Within r2SCAN, In2Al3P4Sb in Cm is found to have a mean electron effective mass of 0.34 m_e.
Ag2TeS in Cmc21 was studied in LDA, where its density of states within about 0.2 eV of the Fermi level equals 0.140 states/eV per atom.
The point defect V_Ga (q = 0) in Ba8ZnGa2 in P-1 (simulation box of 33 atoms) was studied in PBEsol, where its density of states within about 0.4 eV of the Fermi level equals 1.091 states/eV per atom.
MnBiS2Br in C2/m was studied in r2SCAN (remark: not the ground state), where its lattice constant a equals 12.73 Å, its lattice constant b equals 3.936 Å and its lattice constant c equals 9.528 Å. Experimentally, it has a = 12.767, b = 3.947, c = 9.574 Å (on the paper's own axes).
TaRh2(001) surface in Cmcm (d_slab = 5.8 Å) was studied in r2SCAN, where its surface energy equals 2.70 J/m2.
Within r²SCAN+SOC, YTi2Ir2(100) surface in I4/mmm (d_slab = 8.4 Å) is found to have a work function of 3.79 eV.
PtSSe in P3m1 was studied in rev-vdW-DF2, where its density of states within about 0.4 eV of the Fermi level equals 0.236 states/eV per atom.
The (001) surface of HfCoAl2 in Cmcm (6.6 Å film) was studied in LDA, where its work function equals 4.07 eV.